First-principles data

DFT (r2SCAN) run on hexagonal osmium diboride finished: mean atomic volume = 9.0 Å³/atom [observed: OsB2 (Pmmn): volume = 9.18 Å³/atom (diffraction)]
vdW-DF-C09 run on Zr2S3Te (P3m1) finished: lowest ω_opt(Γ) (< 0 if imaginary) = 38.01 cm⁻¹
HSE06+D3(BJ) run on CuBrCl (P21/m) (remark: doubtful) finished: lowest ω_opt(Γ) (< 0 if imaginary) = 47.74 cm⁻¹
TPSS run on Pb4C3Ge (I-42m) finished: density of states N(E) averaged over approximately EF ± 0.2 eV = 0.101 states/eV per atom
GAM run on TaNb2W2Mo (Amm2, no. 38) finished: E_f = -0.05 eV atom⁻¹
HSEsol run on HfTa2C2 (Immm) finished: bulk modulus B0 = 240 GPa
DFT (r2SCAN) run on Ta3ZrC4 (P-6m2) finished: density of states N(E) averaged over approximately EF ± 0.2 eV = 0.389 states/eV per atom
vdW-DF-cx run on 3R-TaSe2 (R3m) finished: density of states N(E) averaged over approximately EF ± 0.2 eV = 0.817 states/eV per atom, ⟨vF⟩ = 2.643 10⁵ m/s
BLYP run on YCoH6 (R-3m, no. 166) finished: E_f = -0.41 eV atom⁻¹
SCAN run on BaCa2P2 (P-3m1, no. 164), +3% axial strain along [11-20] at fixed cross-section finished: E(ε) − E(0) = 7.117 meV per atom, axial stress under uniaxial loading (tensile positive) = 2.268 GPa
B1WC run on ordered Cs0.25Rb0.25K0.5I (P2/m, no. 10), at 4 GPa finished: calculated bandgap energy = 5.21 eV
DFT (PBEsol) run on ordered In0.125Ga0.375Al0.5P (R3m, no. 160) finished: calculated bandgap energy = 1.08 eV
DFT (PBEsol) run on RbK2LaCl6 (R3, no. 146), uniaxial [0001] strain of +3% finished: mean atomic volume = 35.6 Å³/atom
DFT (LDA) run on ordered Sn0.4Ge0.6S0.4Se0.6 (R3m, no. 160) (remark: doubtful: it relaxed to a cell whose proportions differ from the given one's by over 8%) finished: mean atomic volume = 22.0 Å³/atom
RS-DDH run on SrPbF6 (strontium hexafluoroplumbate) (R-3m, no. 166) finished: calculated lowest direct bandgap = 7.520 eV
SevenNet-0 (machine-learned potential) run on KRbSe (F-43m, no. 216) finished: bulk modulus B0 = 15 GPa
vdW-DF2 run on YScPtPd (F-43m, no. 216) finished: mean atomic volume = 21.2 Å³/atom
DFT (LDA) run on MnCu2Al (Fm-3m, no. 225), using the MnNi2Al cell parameters finished: density of states N(E) averaged over approximately EF ± 0.2 eV = 0.411 states/eV per atom, ⟨vF⟩ = 6.129 10⁵ m/s, spin polarization near the Fermi level = -14.86 %, maximum spin magnetic moment on a single atom = 2.946 μB [observed: unstrained MnCu2Al (Fm-3m): ordered moment = 3.7 μB (for Mn, 77 K, neutron diffraction)]
DFT (r2SCAN) run on ordered Mg0.25Zn0.25Cd0.5S0.5Se0.5 (Pm, no. 6) finished: average high-frequency dielectric constant = 5.424, orientationally averaged refractive index in the long-wavelength limit = 2.329
DFT (PBEsol) run on AuCu5Ga2 (I4/mmm, no. 139) finished: E_f = -0.09 eV atom⁻¹
PET-OMAD-S (machine-learned potential) run on Al2SSe2 (Imm2, no. 44) (remark: without LO-TO splitting) finished: ω_max(Γ) = 477 cm⁻¹
MS-B86bl run on TiAl2 (Cmmm), -3% biaxial strain in the (100) plane finished: mean atomic volume = 15.3 Å³/atom [observed: unstrained TiAl2 (Cmmm): volume = 16.09 Å³/atom (diffraction)]
SCAN run on ordered Mg0.5Cd0.5SnP2 (I-4, no. 82) finished: hole effective mass (harmonic mean over directions) = 0.247 m₀
DFT (PBEsol) run on B1 zinc oxide, -1.5% axial strain along [111] at fixed cross-section (remark: without LO-TO splitting) finished: ω_max(Γ) = 253 cm⁻¹ [observed: unstrained ZnO (P63mc): highest zone-centre phonon = 551.7 cm⁻¹ (single crystal, 10 K, inelastic neutron scattering)]